1. S1 Se6 Te1 W4 (Cm), -2.25% biaxial strain in the (100) plane: PET-OMat-S+D3(BJ) (machine-learned potential) V/N 19.6 Å3/atom
2. Cl1 K1 O3 (Pnma), +2.25% shear strain between [001] and [100]: DFT-LDA elastic strain energy 0.185 meV atom⁻¹, shear component of the stress tensor 0.179 GPa
3. Fe2O3 (R-3c), -3% biaxial strain in the (0001) plane: DFT (PBEsol) mean density of states in a window of roughly ±0.2 eV centred on EF 0.760 states/eV per atom, spin polarization near EF -97.84 %, highest spin moment of any atom 0.936 μ_B, ⟨σ∥⟩ (tension positive) -10.35 GPa; vs observed: unstrained Fe2O3 (α, R-3c): ordered moment = 4.9 μB (for Fe)
4. Cr2 Li3 Zn3 (P4mm), +1.5% biaxial strain in the (001) plane: DFT (PBE) V/N 15.9 Å3/atom
5. Ni2 Pd1 (P-3m1): DFT (PBEsol) (remark: without LO-TO splitting) highest optical phonon frequency at Γ 274 cm-1
6. O3 Pd1 Sr2 (Immm): HSE06@PBE calculated bandgap energy 1.90 eV
7. Mg1 Ni4 O8 Sr1 (I-4m2), spins ferromagnetic: AM05 highest spin moment of any atom 0.633 μ_B
8. GeSi3O8 (C2), -1% uniaxial strain along [010]: optB88-vdW me* 0.57 m_0
9. Al1 C2 Cr4 Ge1 (P-6m2): DFT (PBE) (remark: doubtful: it includes the strain energy of another functional's geometry) formation energy per atom -0.14 eV/atom
10. ZnSiSe3 (Cm), at 1.5 GPa: rVV10 (remark: doubtful) me* 1.11 m_0
11. Au3 Co3 Sn2 (P-6m2), +3% biaxial strain in the (0001) plane, other dimensions held: DFT (PBEsol) (remark: doubtful) elastic strain energy 21.39 meV atom⁻¹
12. As1 F1 Mo1 (R3m), +2.25% uniaxial strain along [1-100]: DFT-LDA (remark: doubtful) hole conductivity effective mass (directional harmonic mean) 1.595 m_0
13. aluminium nitride (AlN) (P63/mmc), started as NiAs type: TPSS V/N 8.6 Å3/atom; vs observed: AlN (P63mc): volume = 10.43 Å³/atom (diffraction)
14. NbP (F-43m): RPBE mean density of states in a window of roughly ±0.2 eV centred on EF 1.025 states/eV per atom, average band velocity magnitude at EF 3.068 10⁵ m/s
15. Co5 Cu1 (P-62m): DFT-LDA magnetic moment 1.28 Bohr magnetons per atom
16. Ge1 Ni1 Pt1 Si1 (Pmc21), -0.5% biaxial strain in the (001) plane: DFT (PBEsol) calculated bandgap energy 0.00 eV